Al$_{3}$Rh (Pm$\bar{3}$m) was studied in DFT (PBE) (remark: without LO-TO splitting), where its highest phonon wavenumber at q = 0 (without LO–TO splitting) equals 356 cm⁻¹. Al$_{2}$AgCo (P4/mmm) was studied in PET-OMat-S (machine-learned potential) (remark: without LO-TO splitting), where its highest phonon wavenumber at q = 0 (without LO–TO splitting) equals 321 cm⁻¹. Within PET-OMat-S+D3(BJ) (machine-learned potential), Ga$_{3}$InTe$_{4}$ (P3m1) (remark: without LO-TO splitting) is found to have a highest phonon wavenumber at q = 0 (without LO–TO splitting) of 273 cm⁻¹. GaIn$_{3}$P$_{4}$ (R3m) was studied in r2SCAN meta-GGA (remark: without LO-TO splitting), where its highest phonon wavenumber at q = 0 (without LO–TO splitting) equals 364 cm⁻¹. Within DFT (PBEsol), HgAgI$_{2}$ (P3m1) (remark: without LO-TO splitting) is found to have a highest phonon wavenumber at q = 0 (without LO–TO splitting) of 120 cm⁻¹. Within MACE-MPA-0 (machine-learned potential), Ni$_{2}$PdPt$_{3}$Fe$_{2}$ (Pmm2) (remark: without LO-TO splitting) is found to have a highest phonon wavenumber at q = 0 (without LO–TO splitting) of 233 cm⁻¹. Within DFT (PBEsol), HgCdTe$_{2}$ (P$\bar{4}$m2) (+2% biaxial strain in the (100) plane, other dimensions held) (remark: without LO-TO splitting) is found to have a highest phonon wavenumber at q = 0 (without LO–TO splitting) of 136 cm⁻¹. Al4SbAs3 (P-43m) was studied in GFN1-xTB (tight binding) (remark: without LO-TO splitting), where its highest phonon wavenumber at q = 0 (without LO–TO splitting) equals 363 cm⁻¹. Within SevenNet-l3i5 (machine-learned potential), AlCu$_{2}$ScO$_{4}$ (P$\bar{3}$m1) (remark: without LO-TO splitting) is found to have a highest phonon wavenumber at q = 0 (without LO–TO splitting) of 747 cm⁻¹. ScAgCdAl (F-43m) was studied in PET-OMat-S (machine-learned potential) (remark: without LO-TO splitting), where its highest phonon wavenumber at q = 0 (without LO–TO splitting) equals 242 cm⁻¹. vanadium(III) oxychloride (Pmmn) (+2.25% biaxial strain in the (001) plane, other dimensions held) was studied in rVV10 (remark: without LO-TO splitting), where its highest phonon wavenumber at q = 0 (without LO–TO splitting) equals 520 cm⁻¹. Ni$_{9}$Fe$_{2}$Mn (Cmmm) was studied in MACE-MPA-0 (machine-learned potential) (remark: without LO-TO splitting), where its highest phonon wavenumber at q = 0 (without LO–TO splitting) equals 274 cm⁻¹. Experiment gives ZrO2 (monoclinic, P21/c) at ambient pressure a highest zone-centre phonon of 753 cm⁻¹ (powder, Raman spectroscopy). Within rigid-ion Morse (force field), cubic ZrO2 (Fm-3m) (at 2 GPa) (remark: without LO-TO splitting) is found to have a highest phonon wavenumber at q = 0 (without LO–TO splitting) of 721 cm⁻¹. In experiments on Ge (P63/mmc), the highest zone-centre phonon is 299 cm⁻¹ (4-layer polytype, powder, Raman). Within DFT (PBEsol), germanium (P6$_{3}$/mmc) (remark: without LO-TO splitting) is found to have a highest phonon wavenumber at q = 0 (without LO–TO splitting) of 121 cm⁻¹. Cu$_{2}$ClBr (P3m1) was studied in PET-MAD-S 1.6 (machine-learned potential) (remark: without LO-TO splitting), where its highest phonon wavenumber at q = 0 (without LO–TO splitting) equals 254 cm⁻¹. Within PET-OMAD-S+D3(BJ) (machine-learned potential), Al$_{6}$Te$_{2}$Se$_{3}$S (Cm) (remark: without LO-TO splitting) is found to have a highest phonon wavenumber at q = 0 (without LO–TO splitting) of 453 cm⁻¹. Within DFT (PBEsol), ferroelectric LiTaO3 (R3c) (+1.5% uniaxial strain along [11-20]) (remark: without LO-TO splitting) is found to have a highest phonon wavenumber at q = 0 (without LO–TO splitting) of 906 cm⁻¹. Ti$_{2}$TaZrSi$_{4}$ (Pmmm) was studied in PET-MAD-S 1.6 (machine-learned potential) (remark: without LO-TO splitting), where its highest phonon wavenumber at q = 0 (without LO–TO splitting) equals 388 cm⁻¹. Measurements on ScN (Fm-3m) find a highest zone-centre phonon of 340.7 cm⁻¹ (film, spectroscopic ellipsometry). Within DFT (PBEsol), rock-salt scandium nitride (Fm$\bar{3}$m) (remark: without LO-TO splitting) is found to have a highest phonon wavenumber at q = 0 (without LO–TO splitting) of 305 cm⁻¹. yttrium(III) selenide (R$\bar{3}$m) was studied in DFT-LDA (remark: without LO-TO splitting), where its highest phonon wavenumber at q = 0 (without LO–TO splitting) equals 229 cm⁻¹. Measurements on InS (Pnnm) find a highest zone-centre phonon of 317.6 cm⁻¹ (single crystal, 300 K, Raman scattering). InS (Fm-3m) was studied in DFT-LDA (remark: without LO-TO splitting), where its highest phonon wavenumber at q = 0 (without LO–TO splitting) equals 148 cm⁻¹. Within DFT (PBEsol), AlCNi3 (Pm-3m) (remark: without LO-TO splitting) is found to have a highest phonon wavenumber at q = 0 (without LO–TO splitting) of 671 cm⁻¹. AlInSb$_{2}$ (R3m) was studied in DFT (PBEsol) (remark: without LO-TO splitting), where its highest phonon wavenumber at q = 0 (without LO–TO splitting) equals 307 cm⁻¹. cubic rubidium selenide was studied in LAK (remark: without LO-TO splitting), where its highest phonon wavenumber at q = 0 (without LO–TO splitting) equals 106 cm⁻¹.